Formula; Symmetry; Case; Theory; Remark; Result; experimental value
polar orthorhombic HfO2 (space group Pca2₁); -; (111) film at +1% biaxial strain, uniform polarization reversal through the tetragonal structure; HSE06 on r2SCAN+rVV10 geometries; not checked against measurements; ferroelectric switching barrier 78.4 meV per formula unit; -
gaseous TaHCl⁺; -; triplet, cation of: chlorohydridotantalum; ωB97X-D3(BJ); -; zero-point energy correction 0.184 eV; -
Pt2Si3; P63/mmc; -; DFT-r2SCAN; -; "a-axis lattice constant 3.909 angstrom; c 12.022 angstrom"; Pt2Si3 (P63/mmc): a = 3.841, c = 11.924 Å (film, X-ray diffraction)
low-density amorphous InGaZnO4 (5.24 g/cm³); -; "O atom (bonded to 3 In; 3.71 Å from the defect) at an O vacancy (charge 0; the missing O was bonded to 1 In, 1 Ga and 1 Zn; nearest metals Zn at 1.6 Å, Ga at 1.8 Å, In at 2.5 Å, Zn at 2.6 Å and In at 3.1 Å)"; DFT-r2SCAN; "such values missed their lab check; a learned potential made the glass"; "C_Q (e²qQ/h) of ¹⁷O 4.62 MHz; η (EFG) 0.57"; -
reaction of adsorbed N,N'-dimethylacetamidinate with adsorbed HCOOH to give adsorbed N,N'-dimethylacetamidine and adsorbed HCOO on Rh(111); -; HMe-amd: N,N'-dimethylacetamidine, Me-amd: N,N'-dimethylacetamidinate; optB88-vdW//rev-vdW-DF2; not checked against measurements; reaction energy for separately adsorbed reactants and products -0.54 eV; -
pristine W(110); -; "reaction MoF6 → MoF5* + F* at a full inhibitor layer of acetic acid (bound by AcOH → C2H3O2* + ½ H2; 7.4 per nm²), 1.48 nm² cell"; r2SCAN+rVV10; "not checked against measurements; a higher saddle may lie on the way; the inhibitors move aside, over an unknown barrier"; "ETS relative to the separated reactants 1.89 eV; change in transition-state energy on inhibition, inhibited minus uninhibited, most favourable site on each surface 5.13 eV"; -
SiH2Cl adsorbed on the Cl-precovered Si-terminated C54-TiSi2(111) surface (10.3 Cl/nm²); -; 1.36 nm² cell; rev-vdW-DF2; "this method missed its lab check on clean surfaces; the surface itself rearranges; an adsorbed state may be short-lived; the layer has a lower arrangement that the search missed; may include a further rebuilding of the surface"; "formation energy relative to SiH4(g), HCl(g) and H2(g) -1.08 eV; ΔE_ads relative to the clean surface (positive = weaker adsorption) 0.26 eV"; -
pristine Mo(110); -; "reaction Mo(CO)6 → Mo(CO)5* + CO* at a full inhibitor layer of trimethoxy(propyl)silane (bound by Si(nPr)(OMe)3 → SiC5H13O2* + CH2O* + ½ H2; 2.0 per nm²), less one molecule per cell,, 1.54 nm² cell"; rev-vdW-DF2//r2SCAN+rVV10; "not checked against measurements; from a constrained structure, not a true saddle; the inhibitors move aside, over an unknown barrier"; "ETS relative to the separated reactants -4.96 eV; change in transition-state energy on inhibition, inhibited minus uninhibited, most favourable site on each surface -0.34 eV"; -
NiSi (nickel monosilicide); #62; freestanding NW (wire axis ∥ [100], D = 0.77 nm), 20 atoms per repeat, as Ni10Si10, 300 K, current along the wire; RPBE on rescaled r2SCAN geometries; "not checked against measurements; partly reconstructed from the ideal cut"; "ballistic Landauer conductance 2.55 G₀; ballistic conductance per unit cross-sectional area 0.411 ×10¹⁵ S/m²; specific ballistic conductance (G/A) divided by its bulk value 0.645; conductivity ratio σ/σ_bulk assuming equal, constant relaxation times 0.195"; -
gas-phase oxidative addition of Si2H6 to Ni(CO)3 to form Ni(SiH3)2(CO)3; -; -; transition-state theory with Eckart tunneling on PBE0-D3(BJ)//ωB97X-D3(BJ); "the same calculation in ωB97M-V missed its lab check on rates; may be far slower at low pressure"; "log10 k_HPL at 100 °C (k in cm³/molecule/s) -15.2; log10 k_HPL at 200 °C (k in cm³/molecule/s) -14.9; log10 k_HPL at 300 °C (k in cm³/molecule/s) -14.7; log10 k_HPL at 400 °C (k in cm³/molecule/s) -14.5"; -
the reaction Ru(acac)2(CO)2* + H* → Ru(acac)(CO)2* + Hacac* on Al-terminated RuAl(100); -; Hacac: acetylacetone (enol), acac: acetylacetonate; r2SCAN+rVV10//rev-vdW-DF2; "the same calculation in rev-vdW-DF2 missed its lab check; the barrier may be too low, as DFT didn't follow the whole path; the barrier may be far too high, as the path may not begin at the reactant's lowest pose; only an estimate, as no saddle converged"; activation energy relative to the separately adsorbed reactants 1.12 eV; -
acid dissociation [Fe(C2H3O2)(H2O)5]²⁺ ⇌ [Fe(C2H3O2)(OH)(H2O)4]⁺ + H⁺ in water; -; ligand, in any protonation state: acetate; ωB97M-V/C-PCM//B3LYP-D4 with no outer waters and a literature proton hydration energy; the same calculation in ωB97M-V/SMD missed its lab check; dissociation constant (pKa, 25 °C) -8.1; -
cubic yttrium(III) oxide; -; substitutional silicon impurity at the yttrium site, charge +1, C2 symmetry, local vibrational mode: the highest of 4; HSE06 at r2SCAN's lattice; its lab check passed, but had no case like this; vibrational frequency in the harmonic approximation 791 cm-1; -
clean AlN(10-10); -; reaction Sc (adatom) + Al (top layer) → Sc (top layer) + Al (adatom) (incorporation of an adatom), 1.23 nm² cell; RPBE//r2SCAN+rVV10; not checked against measurements; E_inc (negative = favorable) -0.49 eV; -
LiS6Ti3; #164; r2SCAN structure; r2SCAN + Boltzmann transport with a constant mean free path; "this method missed its lab check; without dispersion, so weakly bound layers or chains may lie too far apart; so anisotropic that a polycrystal's value can lie far from the mean; numerically unsure, as it hardly conducts in one direction"; "ordinary Hall coefficient R0 at 295 K in a weak field parallel to a (negative for electron-like carriers) -7.90 ×10⁻¹⁰ m³/C; ordinary Hall coefficient R0 in the low-field limit (T = 295 K, H ∥ c, negative for electrons) -8.79 ×10⁻¹⁰ m³/C; ordinary Hall effect (OHE) coefficient averaged over orientations at 295 K (weak field, negative for electrons) -8.20 ×10⁻¹⁰ m³/C"; -
amorphous TiO2 with 4.1 OH/nm²; -; "reaction O-[C6H11]* + MoCl5 → O-MoCl4* + [C6H11]Cl at a full inhibitor layer of 3-hexyne (bound by hexyne + H* → C6H11*; 2.7 per nm²), less one molecule per cell,, 1.46 nm² cell, gas at 10 Pa"; transition-state theory on optB88-vdW//r2SCAN+rVV10; "not checked against measurements; an unconfirmed saddle; one patch of a glass that a learned potential made; with estimated vibrations"; log10 k_fwd (k_fwd in s⁻¹, adsorbed reactant) at 400 °C 0.8; -
a-In-Zn-O (cation ratio In:Zn = 1:1); -; "O atom (bonded to 2 In and 2 Zn; 3.85 Å from the defect) at an O vacancy (charge +2; the missing O was bonded to 3 In and 2 Zn; nearest metals In at 2.0 Å, In at 2.4 Å, Zn at 2.5 Å, Zn at 2.7 Å and In at 2.7 Å)"; LAK on r2SCAN geometries; "such values missed their lab check; a learned potential made the glass"; C_Q (e²qQ/h) of ¹⁷O 2.93 MHz; -
6-atom Ta cluster on the Ir(111) surface; -; lowest form found, unreacted with the surface; RPBE; "the same calculation in r2SCAN+rVV10 missed its lab check; a larger cell may hold a lower, longer shape"; "island binding energy per atom with respect to well-separated adatoms (> 0 if bound) -0.27 eV; energy to remove one atom from the cluster as an isolated adatom -0.10 eV; formation energy per metal atom (reference: bulk metal) 0.30 eV; binding energy per atom relative to free atoms (positive = bound) 7.17 eV; splitting energy into 3-atom + 3-atom adsorbed clusters 0.55 eV"; -
ZrCl3 + GeH3 dissociation channel of the isolated Zr(GeH3)Cl3 molecule; -; -; PBE0-D3(BJ)//ωB97X-D3(BJ); not checked against measurements; ΔE_diss(0 K) 2.32 eV; -
amorphous Si3N4 with 4.3×10¹⁴ cm⁻² NH2 and 4.3×10¹⁴ cm⁻² NH; -; "reaction N-H* + RuCpEt(CO)2 → N-RuEt(CO)2* + CpH (RuCpEt(CO)2 = dicarbonyl(cyclopentadienyl)(ethyl)ruthenium) at a full inhibitor layer of acetylacetone (enol) (bound by Hacac + NH2* → C5H7O2* + NH3; 3.4 per nm²), less one molecule per cell,, 1.16 nm² cell, gas at 10 Pa"; transition-state theory on optB88-vdW//r2SCAN+rVV10; "not checked against measurements; an unconfirmed saddle; its edge-sharing tetrahedra may be unusually reactive; one patch of a glass that a learned potential made; the slab has a lower form; with estimated vibrations"; "Arrhenius Ea of the reaction from the adsorbed state at 250 °C 2.47 eV; log10 k_fwd (k_fwd in s⁻¹, adsorbed reactant) at 250 °C -11.5; log10 of the reverse rate constant in s⁻¹ at 250 °C 9.7; log10 of the reactive uptake coefficient at 250 °C -19.5"; -
substrate-free Hf0.5Zr0.5O2 film 6 cation layers thick, cut parallel to the (001) plane of the monoclinic P21/c crystal; -; Hf and Zr in alternate planes, with 1 HF taken up on each face per 27 Å² cell; r2SCAN+rVV10; "not checked against measurements; sensitive to the arrangement of H"; "average bond length of 2-fold coordinated F at the surface with the higher vacuum level 2.13 angstrom; Bader charge averaged over F atoms bound to 2 cations on the face of higher vacuum level -0.76 e; average bond length of 2-fold coordinated O at the surface with the higher vacuum level 1.99 angstrom; Bader charge averaged over O atoms bound to 2 cations on the face of higher vacuum level -1.22 e; average bond length of 3-fold coordinated O at the surface with the higher vacuum level 2.11 angstrom; Bader charge averaged over O atoms bound to 3 cations on the face of higher vacuum level -1.32 e"; -
the gas-phase reaction TiCl4 → TiCl3 + Cl; -; -; a collision-limit estimate on r2SCAN-D4//PBE0-D3(BJ) with Lindemann falloff; not checked against measurements; log10(k_max / s⁻¹) at 300 °C in 100 Pa N2, with k_max an upper bound on the rate constant -20.2; -
wurtzite gallium mononitride; -; complex of a substitutional scandium impurity at the gallium site and the gallium vacancy, net spin 3 μB at charge 0 and 2 μB at charge -1; r2SCAN + one-dimensional multiphonon theory with HSE06 coupling; "the spin is unsure; from an extrapolated curve; such values missed their lab check badly, and real capture can be far faster"; electron trapping cross-section at 300 K, direct multiphonon mechanism, trap charge 0 before capture 5.4e-24 cm²; -
Cl/Si0.5Ge0.5(100)-(2×1) (two Cl per dimer, one on each atom); -; reaction Si2H6 → SiH2(SiH3)* + H* (opening one of the surface's Si-Ge bonds), 1.22 nm² cell, gas at 10 Pa; transition-state theory on optB88-vdW//r2SCAN+rVV10; "r2SCAN+rVV10 missed its lab check on sticking probabilities; a lower path may exist; a lower, reacted state exists; one random arrangement of the alloy; the product can fall back, so it assumes a further step that takes 1 s; with estimated vibrations"; "lg(r_net / s⁻¹) per site, competing pathways excluded, T = 150 °C -17.1; lg(r_net / s⁻¹) per site, competing pathways excluded, T = 250 °C -14.5; lg(r_net / s⁻¹) per site, competing pathways excluded, T = 350 °C -14.2; lg(r_net / s⁻¹) per site, competing pathways excluded, T = 450 °C -14.0"; -